First-principles data

[hybrid DFT (HSE06)] Hf3ZrP4O2 (space group Amm2, no. 38): calculated band gap = 0.00 eV
[r²SCAN+rVV10] WReTe4 (space group Cmm2, no. 35): formation energy from the elements = 0.04 eV atom⁻¹
[r²SCAN+D3(BJ)] Mo6Al7 (space group R-3m, no. 166), uniaxial strain ε = -2% along [0001]: calculated band gap = 0.00 eV
[DFT (PBEsol)] Ba5Zn6 (space group P-6m2, no. 187): V/N = 29.1 Å3/atom
[SevenNet-0 (machine-learned potential)] Mg4GaIn5 (space group P4/mmm): lowest Γ-point phonon frequency excluding acoustic modes (imaginary reported as negative) = 14.35 1/cm
[PET-OMat-S (machine-learned potential)] Cd2Hg3S2Te3 (space group Imm2, no. 44), under an applied pressure of 6 GPa: V/N = 23.7 Å3/atom
[SOGGA] Mn6CoNi3 (space group P4mm, no. 99) (remark: doubtful): net magnetic moment μ = 0.56 μB/atom
[DFT (r2SCAN)] InAl3P3Sb (space group Pmm2, no. 25), uniaxial strain ε = +1% along [001]: length of lattice vector a = 4.051 Å, b-axis length = 4.052 Å, length of lattice vector c = 11.63 Å, density = 3.571 g/cm^3, mean NN distance = 2.451 Å, smallest first-neighbour distance of aluminum = 2.400 Å
[DFT (PBEsol)] Cr3Sn (space group Pm-3n) (remark: without LO-TO splitting): highest Γ-point phonon frequency = 300 1/cm
[DFT (PBEsol)] La2YCu3O6 (space group C2/m): calculated minimum direct band gap = 2.482 eV
[DFT (r2SCAN)] Cu2HgSnSTe3 (space group Cm, no. 8), uniaxial strain ε = +2% along [010]: length of lattice vector a = 8.604 Å, b-axis length = 8.804 Å, length of lattice vector c = 7.289 Å, density = 6.370 g/cm^3, mean NN distance = 2.486 Å, smallest first-neighbour distance of mercury = 2.685 Å
[hybrid DFT (HSE06)] TiMo5Ir2 (space group P-4m2, no. 115), uniaxial strain ε = +4.5% along [100]: density of states N(E) averaged over approximately EF ± 0.2 eV = 0.572 states/eV per atom
[DFT (r2SCAN)] MnRuSi (space group Cm, no. 8), fixed MnFeSi cell: net magnetic moment μ = 0.00 μB/atom
[PBEsol+DMFT] Li2CrBr4 (space group C2/m, no. 12), fixed Li2CrCl4 cell: long-time d-shell moment in the paramagnet (maximum over sites) = 3.969 μB, largest equal-time local magnetic moment of any d shell = 4.031 μB
[hybrid DFT (HSE06)] FeNiF6 (space group R-3, no. 148): largest on-site spin moment = 4.173 μB
[DFT (PBEsol)] Ti2Si5C7 (space group R3m, no. 160), biaxially strained by -1.5% in the (0001) plane: V/N = 10.8 Å3/atom
[HISS] PbS (space group R3m, no. 160): electron effective mass = 0.88 m₀; vs measured: PbS (halite, Fm-3m): electron mass = 0.16 m_e
[r²SCAN+D3(BJ)] VBr3 (space group C2/m), spins ferromagnetic: largest on-site spin moment = 1.907 μB
[MACE-MPA-0 (machine-learned potential)] Ga (space group Pa-3, no. 205): V/N = 19.3 Å3/atom; vs measured: Ga (Cmcm): volume = 18.63 Å³/atom (220 K, diffraction)
[HLE16] Mn2GeSe4 (space group I-42m), -2.4% uniaxial strain along [001]: largest on-site spin moment = 4.447 μB
[DFT (r2SCAN)] PbZn3Te4 (space group R3m, no. 160): density = 5.858 g/cm^3, mean NN distance = 2.705 Å, length of lattice vector a = 4.364 Å, length of lattice vector c = 47.11 Å, mean first-shell distance at the Te site = 2.663 Å
[LDA+U] MnSb4Se7 (space group C2/m), spins parallel: V/N = 25.0 Å3/atom
[r²SCAN+D3(BJ)] AsS2 (space group P-3m1): V/N = 19.9 Å3/atom
[DFT (PBEsol)] SmTi2AlN (space group P4/mmm, no. 123), under an applied pressure of 4.5 GPa: V/N = 15.8 Å3/atom
[MACE-MPA-0 (machine-learned potential)] PdCu4Ga (space group F-43m, no. 216): G_VRH = 32.11 GPa, Hill-averaged Young's modulus = 88.06 GPa, elastic modulus C11 = 148.6 GPa, elastic modulus C12 = 96.80 GPa, elastic modulus C44 = 37.07 GPa, VRH Poisson's ratio = 0.371
[r²SCAN+SOC] CuGa2Te4 (space group I-42m, no. 121), orthorhombic Fmm2 starting geometry: formation energy from the elements = -0.31 eV atom⁻¹
[PET-OMat-S (machine-learned potential)] HfTaF6 (space group Fm-3m, no. 225) (remark: doubtful: the cell is unstable against strain in DFT): elastic modulus C11 = 211.6 GPa, elastic modulus C12 = 20.12 GPa, elastic modulus C44 = -10.19 GPa
[r²SCAN+rVV10] 2H-WSe2 (space group P6_3/mmc, no. 194), +2.25% shear, axes [1-100] and [11-20]: mean NN distance = 2.526 Å, smallest first-neighbour distance of tungsten = 2.526 Å, distance from W to its farthest first-shell neighbor = 2.543 Å
[hybrid DFT (HSE06)] NpS (space group Fm-3m, no. 225), biaxially strained by +0.8% in the (001) plane (remark: doubtful: the cells may be in different spin or electronic states, so their differences needn't come from the stated change): V/N = 22.2 Å3/atom
[r²SCAN+rVV10] ZrSnPtS6 (space group P3m1): calculated minimum direct band gap = 1.484 eV
[DFT (r2SCAN)] LaMnSiN (space group P4/nmm), -3.6% uniaxial strain along [001], other dimensions held: net magnetic moment μ = 0.45 μB/atom
[mBEEF] Fe3Ni (space group Immm, no. 71), fixed Fe3Pt cell: density of states N(E) averaged over approximately EF ± 0.2 eV = 0.748 states/eV per atom, Fermi-surface average of vF = 3.564 10⁵ m/s, degree of spin polarisation around EF = -60.55 %, largest on-site spin moment = 2.948 μB